r2SCAN predicts that G-type La<sub>2</sub>Si<sub>2</sub>O<sub>7</sub> has an average volume per atom of 14.3 Å³/atom. Experimentally, La2Si2O7 (P-1) has a volume of 13.17 Å³/atom (diffraction).

r2SCAN gives BaPt2O6 in P-31m an average volume per atom of 15.3 Å³/atom.

HSE06 predicts that Mg3HgO4 in Pmn21 has an average volume per atom of 13.1 Å³/atom.

r2SCAN+rVV10 predicts that cubic BaCl<sub>2</sub> has an average volume per atom of 32.3 Å³/atom. Measurements on it find a volume of 32.95 Å³/atom (diffraction).

r2SCAN+rVV10 predicts that Ba<sub>2</sub>Sb in I4/mmm has an average volume per atom of 42.6 Å³/atom.

r2SCAN gives Ag<sub>2</sub>GeTeO<sub>6</sub> in R3 an average volume per atom of 12.9 Å³/atom.

r2SCAN predicts that Ti<sub>5</sub>ZrN<sub>4</sub> in C2/m has an average volume per atom of 11.9 Å³/atom.

r2SCAN gives Sr4PdO6 in R-3c an average volume per atom of 14.8 Å³/atom.

r2SCAN gives heazlewoodite (Ni<sub>3</sub>S<sub>2</sub>) an average volume per atom of 13.1 Å³/atom. As measured, it has a volume of 13.50 Å³/atom (diffraction).

r2SCAN+rVV10 gives Sc2GeTe4 in P2/m an average volume per atom of 29.1 Å³/atom.

r2SCAN predicts that Al<sub>7</sub>Cu<sub>2</sub>Y<sub>3</sub> in R-3m has an average volume per atom of 18.3 Å³/atom.

r2SCAN+U gives ilmenite-type MnGeO3 in R-3 an average volume per atom of 10.5 Å³/atom. Experimentally, MnGeO3 (Pbca) has a volume of 12.07 Å³/atom (diffraction).

r2SCAN predicts that Cs4RuO5 in C2 has an average volume per atom of 23.5 Å³/atom.

r2SCAN predicts that YMoN2 in Pnma has an average volume per atom of 12.0 Å³/atom.

r2SCAN predicts that TaCaO<sub>2</sub>N in Pmc2<sub>1</sub> has an average volume per atom of 12.3 Å³/atom.

r2SCAN gives Rh<sub>3</sub>Nd<sub>3</sub>Si in Cmcm an average volume per atom of 21.6 Å³/atom.

r2SCAN predicts that SrCa3Hf4O12 in Pm has an average volume per atom of 12.9 Å³/atom.

r2SCAN+U gives W<sub>2</sub>Y<sub>2</sub>O<sub>7</sub> in I4<sub>1</sub>/a an average volume per atom of 12.5 Å³/atom.

r2SCAN predicts that ZnCd<sub>2</sub>MgSe<sub>4</sub> in I-4 has an average volume per atom of 26.5 Å³/atom.

r2SCAN+rVV10 gives Mo<sub>3</sub>Te<sub>3</sub>Br in R-3 an average volume per atom of 25.9 Å³/atom.

r2SCAN+rVV10 predicts that Nb<sub>2</sub>Se<sub>9</sub> in P-1 has an average volume per atom of 26.0 Å³/atom.

PBEsol predicts that Hf2TaMn3 in P-3m1 has an average volume per atom of 14.7 Å³/atom.

r2SCAN gives Ca2Au6Si3 in P-62m an average volume per atom of 19.7 Å³/atom.

r2SCAN gives Ir<sub>2</sub>BrCl<sub>5</sub> in Cm an average volume per atom of 24.2 Å³/atom.

HSE06+D3 predicts that In<sub>2</sub>Se<sub>3</sub> in P-3m1 has an average volume per atom of 24.7 Å³/atom. In the lab, In2Se3 (R-3m) shows a volume of 27.85 Å³/atom (diffraction).

r2SCAN+rVV10 gives CsCuAu2S2 in C2/m an average volume per atom of 27.2 Å³/atom.

r2SCAN predicts that Ti<sub>2</sub>Hf in P6/mmm has an average volume per atom of 19.1 Å³/atom.

r2SCAN gives CdCa<sub>4</sub>Se<sub>5</sub> in R3m an average volume per atom of 33.9 Å³/atom.

r2SCAN gives BaSr2Y6O12 in P-6 an average volume per atom of 15.0 Å³/atom.

r2SCAN gives Cr4SiSe8 in F-43m an average volume per atom of 21.7 Å³/atom.

revTPSS gives W<sub>3</sub>Ta in Fm-3m an average volume per atom of 16.0 Å³/atom.

r2SCAN gives Nb<sub>4</sub>ZrSr<sub>2</sub>O<sub>9</sub> in P4/mmm an average volume per atom of 13.3 Å³/atom.